First-principles data

YTaGe (P4/nmm)
functional: PBEsol
remark: without LO-TO splitting
highest zone-center phonon: 211 cm-1

Sr2ThAg2S5 (C2/m, no. 12)
functional: PBEsol
calculated band gap: 1.09 eV

orthorhombic Ag2Se
functional: r²SCAN
volume: 20.1 Å³/atom
experiment: volume 19.80 Å³/atom (diffraction)

Mg4SnSb (P4/mmm)
functional: vdW-DF2
calculated band gap: 0.00 eV

ZrPt3S8 (P-3m1, no. 164)
functional: rVV10
shear modulus (Hill average): 32.33 GPa
Young's modulus (Hill average): 79.64 GPa
elastic constant C11: 171.7 GPa
elastic constant C12: 47.69 GPa
elastic constant C13: 23.43 GPa

Pd10CdIn (C2/m, no. 12)
functional: OFR2
remark: doubtful
density of states within about 0.4 eV of the Fermi level: 0.920 states/eV per atom

ZnIn2Se4 (P-42m, no. 111)
functional: HSE06
electron effective mass: 0.15 m_e

Zr2Ta2CoIrSi4 (C222, no. 21)
functional: r²SCAN
magnetic moment: 0.20 μB/atom

TiRh2Al3 (P4/mmm, no. 123)
functional: r²SCAN
density: 6.527 g/cm³
mean distance to the nearest neighbour: 2.610 Å
lattice constant a: 2.944 Å
lattice constant c: 9.822 Å
mean distance from the Rh site to its 8 nearest neighbours: 2.570 Å

WCu (P-1, no. 2)
functional: HSE06
calculated band gap: 0.00 eV

TaSi2C3 (P3m1, no. 156)
functional: HSEsol
density of states within about 0.2 eV of the Fermi level: 0.266 states/eV per atom

Tl2ZrCl4Br2 (C2/m, no. 12)
functional: PBEsol
electron effective mass: 1.74 m_e

Cu5AuIn2 (I4/mmm, no. 139), at the lattice parameters of Pd5AuIn2
functional: PBEsol
density of states within about 0.2 eV of the Fermi level: 0.322 states/eV per atom

Zn3Si (Cmmm, no. 65)
functional: HSE06
remark: doubtful: it includes the strain energy of another functional's geometry
formation energy: 0.22 eV/atom

LaYAg2Te4 (P21, no. 4)
functional: MACE-MPA-0+D3(BJ) (machine-learned potential)
transverse speed of sound in a polycrystal: 1.765 km/s
elastic Debye temperature: 188.9 K

Ba2V3O9 (P21, no. 4), +2.25% [001] uniaxial strain
functional: r2SCAN+D3(BJ)-ATM
magnetic moment: 0.07 μB/atom